Simulation summary

Al5InAs3P3 (space group P1), +2.4% uniaxial strain along [100] by GGA-PBEsol → mean atomic volume 23 Å³ per atom
CoRu2Nb (space group No. 123) by GGA-PBE → mean atomic volume 14 Å³ per atom
InAg (space group No. 221) by MACE-MPA-0 (machine-learned potential) → mean atomic volume 21 Å³ per atom
SiPt (space group No. 119) by GGA-PBEsol → mean atomic volume 15 Å³ per atom; vs experiment: SiPt (Pnma): volume = 14.79 Å³/atom (diffraction)
paramelaconite (Cu4O3) by GGA-PBE → mean atomic volume 12 Å³ per atom; vs experiment: volume = 12.09 Å³/atom (diffraction)
Zr2PbBaO6 (space group No. 25) by MACE-MPA-0 (machine-learned potential) → mean atomic volume 15 Å³ per atom
TiZrHfGeO8 (space group No. 82), -0.75% axial strain in the [001] direction by PET-MAD-S 1.6 (machine-learned potential) → mean atomic volume 10 Å³ per atom
Ag2Na3F5 (space group No. 166) by revPBE+D3(BJ) → mean atomic volume 14 Å³ per atom
Sn3ZrS8 (space group No. 166), (0001)-plane biaxial strain: -0.75% by PET-OMat-S+D3(BJ) (machine-learned potential) → mean atomic volume 23 Å³ per atom
TiLaO2S (space group No. 123) by GGA-PBE → mean atomic volume 15 Å³ per atom
SrSi2 (space group No. 213) by GGA-PBEsol → mean atomic volume 23 Å³ per atom; vs experiment: volume = 23.04 Å³/atom (diffraction)
WRuCN (space group No. 186) by AM05 → mean atomic volume 10 Å³ per atom
Zr3Hf4C3N4 (space group No. 107), -2% axial strain in the [100] direction by GGA-PBE → mean atomic volume 12 Å³ per atom
Al2WMo (space group C2/m) by GGA-PBEsol → mean atomic volume 15 Å³ per atom
HfZrWC (space group P-6m2) by RPBE → mean atomic volume 17 Å³ per atom
GeSi5 (space group No. 156) by GGA-PBEsol → mean atomic volume 21 Å³ per atom